Computed values

compound, space group, method, remark, calculated energy band gap [eV], measured
N48UW23, "C222, No. 21", r2SCANh, -, 1.70, -
CdLa2NiO6, "P2_1/c, No. 14", DFT-HSE06, -, 2.27, -
Mn4S5V, "I4/m, No. 87", DFT-HSE06, -, 2.74, -
Sr2CaMoO6, P21/c, DD-r2SCANH with spin-orbit coupling, -, 4.64, "optical gap = 2.7 eV (at room temperature, from the onset of optical absorption)"
scheelite-type HfO4Si, "I4_1/a, No. 88", DFT-HSE06, -, 6.73, HfO4Si (amorphous): band gap = 6.0 eV
CsMo30P24Sb12, "Pm, No. 6", r2SCAN+rVV10, -, 0.00, -
O7Ta2Zr, "C2/c, No. 15", DFT-HSE06, -, 4.89, -
Ca6MgO7, "R-3, No. 148", DFT-HSE06, -, 5.55, -
Ag2F18Hg2Ni, "P-3, No. 147", r2SCAN+rVV10, -, 1.57, -
Ba2Ti3O8, Pmmn, an optimally tuned hybrid with spin-orbit coupling, -, 4.31, -
Ca2Ga2O5, Ima2, DFT-HSE06, -, 4.03, -
Pd5Ti2, "C2/c, No. 15", DFT-r2SCAN, -, 0.00, -
CuFr3K2Sb2, "R-3m, No. 166", DFT-HSE06, -, 1.44, -
ordered Ga0.5Al0.5N, "P3m1, No. 156", an optimally tuned hybrid with spin-orbit coupling, -, 4.92, -
CoIrP, "F-43m, No. 216", DFT-r2SCAN, -, 0.00, -
C2Nb2O9, "C2/m, No. 12", DFT-HSE06, -, 3.70, -
ordered Ge0.5Si0.5Se2, "P-42m, No. 111", r2SCAN+rVV10, -, 0.12, -
Ba3Nb2O12Ti2, "Pn-3m, No. 224", DFT-HSE06, -, 3.11, -
LiMg5Nb5O17(SO4), P1, r2SCANh, -, 5.01, -
MgBeF4, I41/amd, DFT-HSE06, -, 10.26, -
Cd15Be4GaS20, P1, r2SCANh, -, 0.86, -
Al12BaCd4S21, "Fmm2, No. 42", DFT-r2SCAN, -, 2.15, -
Nd2SmPa3O12, Imma, DFT-r2SCAN, 4f levels left out, 3.15, -
CsLi11S16Sb3Ta, "P-1, No. 2", r2SCAN+rVV10, -, 2.52, -